At the HSE06, with r²SCAN's spin-orbit correction level, Bi₂Sr₄Te (space group I4̄2d) (light: sun, lifetime: 1, gap: HSE06, bands: semilocal) shows a calculated band gap in the cell of 1.10 eV.
At the r²SCAN level, AgPdFe₂ (space group P4/mmm) (remark: the magnetic order is undecided) shows a largest atomic moment of 3.16 μB, a magnetisation of 0.28 T, a size of the spin polarisation at Fermi level of 11 % and a lead of parallel spins over the best other order of -2 meV per magnetic atom.
At the r²SCAN level, dicobalt nitride (space group Cmmm) shows a bulk modulus of 203 GPa.
At the HSE level, Cr₄Cu₈Ge₇O₂₄ (space group P2/m) (remark: the magnetic order is undecided) shows a net moment of 0.00 μB per atom.
At the r²SCAN+rVV10 level, BiSb₂S₅ (space group C2/m) shows a volume of 25.5 Å³ per atom.
In experiments on Sn (I41/amd), the volume is 27.06 Å³/atom (298 K, diffraction). At the r²SCAN level, tin (space group P6₁22) (spin polarization neglected) shows a volume of 38.1 Å³ per atom.
At the r²SCAN level, MnSi (space group P4/mmm) shows a shear modulus of 42 GPa and a Young's modulus of 115 GPa.
According to r²SCAN, IrAl₂O₅ (space group C2/c) has a calculated band gap of 0.00 eV.
According to PBEsol+DMFT at 600 K, NiKO₂ (space group C2/m) (double counting: following, kelvin: 600) has a magnetic ions' share of the states at the poorer edge of that gap of 49 %.
According to AFQMC on cohesion (with the RPA's size correction), BaZrN2 (space group P4/nmm) has a cohesive energy by AFQMC of 5.87 eV per atom and a share of the cohesive energy that comes from correlation of 43 %.
At the r²SCAN level, CaCu2O2 (space group I41/amd) shows a bulk modulus of 92 GPa.
According to r²SCAN, a (001) slab of TiThRbS₄ (space group P4/nmm) has a work function of 3.05 eV.